Simulation summary

Crystal, Symmetry, Functional, Remark, Result, expt.
monoclinic CuMnFeO3(10-1), "P21/m, monoclinic", r2SCAN, -, ionization potential 4.28 eV, -
tetragonal YRhZnSi, "I41/amd, tetragonal", r2SCAN, -, net magnetic moment 0.00 μB per atom, -
tetragonal Co2GeS4, "I-4, tetragonal", HSE06, -, computed least direct gap 2.02 eV, -
rhombohedral LiGeTe2, "R-3m, rhombohedral", r2SCAN+rVV10, -, bulk modulus 41 GPa, -
orthorhombic ThZr5Ni2, "Amm2, orthorhombic", PBEsol, -, density 8.27 g/cm³; energy above competing phases 42 meV/atom; states at Fermi level 1.28 per eV per atom, -
tetragonal chromium(II) oxide (CrO), "P42/mmc, tetragonal", the RPA on the spins' coupling (on r2SCAN+U's orbitals), -, lead of parallel spins by the RPA -289 meV per magnetic atom, -
orthorhombic zirconium digermanide (ZrGe2), "Cmcm, orthorhombic", r2SCAN, -, computed band gap 0.00 eV, "band gap 0 eV (oC12 (ZrSi2), a metal, no gap)"
monoclinic LuCoC, "P21/c, monoclinic", r2SCAN, -, net magnetic moment 0.00 μB per atom, -
tetragonal Mn2TiO6, "P42/mnm, tetragonal", a test of r2SCAN's magnetic order (no splitting calculated), not an altermagnet, mean altermagnetic splitting in HSE06 0.000 eV, -
orthorhombic Mn5Ge, "Cmmm, orthorhombic", r2SCAN, -, shear modulus 51 GPa; Young's modulus 123 GPa, -
trigonal BiSc2AlTe5, "P3m1, trigonal", r2SCAN+rVV10, -, density 5.67 g/cm³; energy above competing phases 37 meV/atom; cohesive energy 3.97 eV/atom; states at Fermi level 0.09 per eV per atom, -
triclinic SnWSe5, "P1, triclinic", r2SCAN+rVV10, -, formation energy -0.39 eV per atom, -
monoclinic Hf2V5Ni3, "P2/m, monoclinic", r2SCAN, -, density 9.33 g/cm³; energy above competing phases 131 meV/atom; cohesive energy 5.14 eV/atom; states at Fermi level 0.96 per eV per atom, -
tetragonal KU2O6, "P4mm, tetragonal", r2SCAN+U, -, energy above competing phases 35 meV/atom, -
hexagonal ZnCo3S8, "P63/mmc, hexagonal", r2SCAN, -, volume 16.3 Å³ per atom, -
trigonal Ni2MoO6, "P-3, trigonal", r2SCAN+U, -, net magnetic moment 0.00 μB per atom, -
tetragonal NiInC, "P42/mmc, tetragonal", r2SCAN, -, volume 14.3 Å³ per atom, -
orthorhombic YMnO2(BO3), "P212121, orthorhombic", r2SCAN+U, -, net magnetic moment 0.00 μB per atom, -
rhombohedral Li2Hf2IrPtAlSn, "R3m, rhombohedral", r2SCAN, -, formation energy -0.88 eV per atom, -
monoclinic aluminium phosphate (AlPO4), "C2, monoclinic", r2SCAN+rVV10, -, volume 16.1 Å³ per atom, "AlPO4 (P3221): volume 12.88 Å³/atom (298 K, diffraction)"
MnNBr, Pmmn, r2SCAN+rVV10, the magnetic order is undecided, largest atomic moment 2.69 μB; magnetisation 0.70 T; lead of parallel spins over the best other order 1 meV per magnetic atom, -
wurtzite beryllium selenide, -, r2SCAN+rVV10, -, volume 17.1 Å³ per atom, -
orthorhombic CsAsO3, "Pbcm, orthorhombic", r2SCAN, -, formation energy -1.64 eV per atom, -
trigonal NiMnO2, "P3m1, trigonal", r2SCAN, -, density 5.63 g/cm³; energy above competing phases 168 meV/atom; cohesive energy 4.83 eV/atom, -
monoclinic RbNdTa2O6, "Pm, monoclinic", r2SCAN, -, formation energy -2.97 eV per atom, -
rhombohedral Ti9N, "R-3m, rhombohedral", r2SCAN, the magnetic order is undecided, largest atomic moment 0.58 μB; magnetisation 0.00 T; size of the spin polarisation at Fermi level 0.00 %; lead of parallel spins over the best other order -3 meV per magnetic atom, -
orthorhombic cobalt bromide (CoBr2), "Pnma, orthorhombic", r2SCAN+rVV10, -, volume 23.6 Å³ per atom, -
monoclinic BaInAlSi, "Cm, monoclinic", r2SCAN, -, computed band gap 0.00 eV, -
monoclinic YGa3Ge, "P21/m, monoclinic", r2SCAN, -, density 6.03 g/cm³; energy above competing phases 83 meV/atom; cohesive energy 3.69 eV/atom; states at Fermi level 0.20 per eV per atom, -
hexagonal MnPdAl, "P63/mmc, hexagonal", r2SCAN, -, net magnetic moment 1.34 μB per atom, -
hexagonal Al2W3N6(10-13), "P6322, hexagonal", r2SCAN, may be polar, surface energy 2.94 J/m², -
trigonal Na6Cd2O2(O2)3, "P3m1, trigonal", r2SCAN+rVV10, -, volume 13.1 Å³ per atom, -